First-principles data

Task: estimate the PBEsol result for SnCsTe2S in P1.
Answer: directionally averaged hole effective mass (harmonic mean) 0.715 m_0, shear modulus (VRH average) 6.71 GPa, isotropic Young's modulus in the Voigt–Reuss–Hill (VRH) scheme 17.47 GPa, maximum phonon frequency at Γ (simulation cell) 319.9 cm⁻¹, Poisson's ratio (Voigt–Reuss–Hill average) 0.302 and longitudinal wave velocity of the polycrystalline aggregate 2.216 km/s

When Cd0.5Zn0.5Se (alloy, F-43m) is measured, the band gap is 2.1 eV (experimental value quoted from Adachi's 2009 compilation).
Q: What does HSE06 give for ordered Cd0.5Zn0.5Se in Pmc21?
A: The calculated lowest direct band-gap energy E_dir is 1.823 eV.

Task: estimate the r2SCAN+rVV10 result for Zn3SnSe3Te in P3m1.
Answer: calculated lowest direct band-gap energy E_dir 1.108 eV

Q: What does r²SCAN give for AgCaAs in I4/mmm (using the CaLiAs cell parameters) (remark: without LO-TO splitting)?
A: The highest-frequency Γ mode without LO–TO splitting is 205 cm⁻¹.

Task: estimate the RPA@r2SCAN result for Ni4V3Nb in I4mm.
Answer: formation energy referenced to the P4/nmm phases of NbNi and VNi 26.18 meV/atom

Q: What does PET-OMat-S (machine-learned potential) give for MoV2 in Fmmm?
A: The bulk elastic modulus is 199 GPa.

Task: estimate the optB88-vdW result for ZnCuSr2O4 in P4/mmm (+1% (001) biaxial strain).
Answer: density of states N(E) averaged over approximately EF ± 0.2 eV 0.088 states/eV per atom

Task: estimate the PET-OMat-S (machine-learned potential) result for VNi in P4/mmm (remark: without LO-TO splitting).
Answer: highest-frequency Γ mode without LO–TO splitting 276 cm⁻¹

Q: What does PET-OMat-S (machine-learned potential) give for Hf3Zr3Ge2Si in P-62m?
A: The shear modulus (VRH average) is 65.44 GPa, the isotropic Young's modulus in the Voigt–Reuss–Hill (VRH) scheme is 167.2 GPa, the elastic tensor component C11 is 214.3 GPa, the elastic tensor component C12 is 85.98 GPa, the elastic tensor component C13 is 92.44 GPa and the elastic tensor component C33 is 165.6 GPa.

Q: What does r2SCAN+D3(BJ)-ATM+SOC give for ZrReSn2S8 in C2/m?
A: The formation energy from the elements is -0.79 eV atom⁻¹.

Q: What does PBEsol give for ZnTeO4 in P2/c (+3.6% biaxial strain in (010), no Poisson relaxation) (remark: without LO-TO splitting)?
A: The highest-frequency Γ mode without LO–TO splitting is 686 cm⁻¹.

Task: estimate the r²SCAN result for ordered BaRu2GeAs0.5P0.5 in Amm2.
Answer: volume per atom 20.9 A^3/atom

In experiments on GaP (F-43m) at ambient pressure, the highest zone-centre phonon is 366 cm⁻¹ (300 K, infrared reflectivity).
Q: What does r²SCAN give for wurtzite GaP in P63mc (at 1.5 GPa) (remark: without LO-TO splitting)?
A: The highest-frequency Γ mode without LO–TO splitting is 383 cm⁻¹.

Task: estimate the HSE06 result for W2SrO6 in C2/m (-1% (001) biaxial strain).
Answer: volume per atom 13.8 A^3/atom

Task: estimate the HSE06 result for Ga2Al3P5 in I-4m2 (on the lattice of Ga2Al3As5).
Answer: calculated electronic band gap 2.33 eV

Experiment gives unstrained HgO (Imm2) a volume of 16.13 Å³/atom (diffraction).
Task: estimate the LDA result for HgO in P3221 (uniaxial strain ε = +1.6% along [0001]).
Answer: volume per atom 15.4 A^3/atom

Q: What does r2SCAN+D3(BJ) give for RuNO2F6 in Cmmm (at 1.5 GPa)?
A: The max. atomic spin moment ms is 1.818 μ_B.

Q: What does Stillinger-Weber (force field) give for ordered Hg0.25Zn0.75S0.25Te0.75 in R3m (remark: without LO-TO splitting)?
A: The highest-frequency Γ mode without LO–TO splitting is 398 cm⁻¹.

Task: estimate the PBEsol result for ordered FrTlI1.5Br0.5 in Pm.
Answer: relative permittivity εr (electronic contribution, averaged over directions) 4.025 and mean long-wavelength refractive index 2.006

Task: estimate the PBEsol result for MoCo in Pm-3m (remark: not the ground state; doubtful).
Answer: Fermi velocity averaged over the Fermi surface 3.002 10⁵ m/s

Q: What does AK13 give for Ag2SrSe2 in P-3m1?
A: The directionally averaged hole effective mass (harmonic mean) is 0.511 m_0.

Task: estimate the DD-RSH-CAM result for Li2InBS4 in I-4.
Answer: calculated electronic band gap 4.81 eV

Task: estimate the r2SCAN50 result for AuAgCs2Te2 in P-6m2 (uniaxial strain ε = -0.5% along [0001]).
Answer: volume per atom 36.3 A^3/atom

Task: estimate the PET-MAD-S 1.6+D3(BJ) (machine-learned potential) result for Al3NP2 in P3m1 (at 5 gigapascals).
Answer: volume per atom 15.9 A^3/atom